MgSn2S2Se in Immm by LAK → V/N 24.6 Å3/atom
HfSe2I2 in C2/m by HSE06+D3(BJ) → V/N 30.1 Å3/atom
CeFeGe3 in I4mm, at 2.5 GPa by DFT (PBEsol) → V/N 17.2 Å3/atom
InAl2CNO in R-3m by HISS → V/N 11.3 Å3/atom
Be3ZnS3Te in R3m by PET-MAD-S 1.6 (machine-learned potential) → V/N 17.5 Å3/atom
BaZnSn in Cmcm by r2SCAN meta-GGA → V/N 31.7 Å3/atom [observed: BaZnSn (P63/mmc): volume 31.37 Å³/atom (diffraction)]
Sr2ZnTe2F2 in P-4m2 by HSE06 hybrid DFT → V/N 24.2 Å3/atom
Ba2AuP in Fm-3m by vdW-DF2 → V/N 33.6 Å3/atom